Calculated properties

Task: estimate the DFT-r2SCAN result for Sr2Fe3O5 [Cmmm].
Answer: mean atomic volume 13.7 A^3/atom

Q: What does DFT-r2SCAN give for Sc4HfTaCo6 [I4/mmm]?
A: The ΔHf is -0.35 eV/atom.

Q: What does r2SCAN+D3(BJ)-ATM give for Rb6OTe2 [Fm-3m]?
A: The static relative permittivity is 8.2.

Task: estimate the HSE12 result for TiAsH [F-43m] (remark: without LO-TO splitting).
Answer: highest phonon wavenumber at q = 0 (without LO–TO splitting) 337 cm⁻¹

Q: What does DFT-HSE06 give for TiZnSi [Cmcm]?
A: The average DOS within approximately ±0.2 eV of the Fermi level is 0.450 states/eV per atom.

Q: What does DFT-r2SCAN give for Al3BP4 [P-4m2] (on the lattice of Ga3BP4)?
A: The mean nearest-neighbour distance is 2.242 angstrom and the ⟨dNN⟩ (Al site, 4-fold coordination) is 2.321 angstrom.

Task: estimate the PET-OMAD-S (machine-learned potential) result for Cd2Mg4S5Se [R3m].
Answer: K0 55 GPa

Q: What does rVV10 give for Sc2CrMn2Fe [C2/m] (remark: doubtful)?
A: The magnetization M is 0.45 μ_B/atom.

Task: estimate the vdW-DF result for tetragonal barium molybdate (-0.75% biaxial strain in the (001) plane).
Answer: ΔE vs. the undeformed cell 0.601 meV atom⁻¹ and average in-plane normal stress (+ tensile, − compressive) -0.726 GPa

Task: estimate the MACE-MPA-0 (machine-learned potential) result for ZrTeH2 [R3m].
Answer: K0 88 GPa

Q: What does DFT-PBEsol give for PtGe2 [Pnnm] (-2% biaxial strain in the (001) plane)?
A: The mean atomic volume is 17.3 A^3/atom.
In the lab, unstrained PtGe2 (Pnnm) shows a volume of 17.39 Å³/atom (diffraction).

Task: estimate the DFT-PBEsol result for Cu2ZnSnSeS3 [Cm].
Answer: vL (polycrystal) 4.784 km/s, shear sound speed (polycrystalline) 2.395 km/s and θD from the mean sound velocity 293.8 K

Task: estimate the optB86b-vdW result for CaMn2Bi2 [I4/mmm] (at 0.5 GPa).
Answer: magnetization M 0.00 μ_B/atom

Task: estimate the DFT-PBEsol result for Ge2BiGaTe5 [Cm].
Answer: ΔHf -0.09 eV/atom

Task: estimate the PBE0-1/3 result for Sn2SiC3 [Imm2].
Answer: calculated energy gap 3.13 eV

Task: estimate the MACE-MPA-0 (machine-learned potential) result for Ti4GaC2S [P-6m2] (remark: without LO-TO splitting).
Answer: highest phonon wavenumber at q = 0 (without LO–TO splitting) 514 cm⁻¹